DFT results

PBE+D3 predicts that rhombohedral trinickel tellurate [R3, rhombohedral] (remark: D3 may have made this false) has a Ni spin magnetic moment m$_{s}$ of 1.49 μ_B. When Ni3TeO6 (R3) is measured, the ordered moment is 2.03 μB (for Ni, neutron powder diffraction).
optB88-vdW predicts that cubic Laves phase TaCo$_{2}$ has a unit-cell parameter a of 6.710 Å. Measurements on it find a = 6.72 Å (β, C15 Cu2Mg type, high-temperature phase).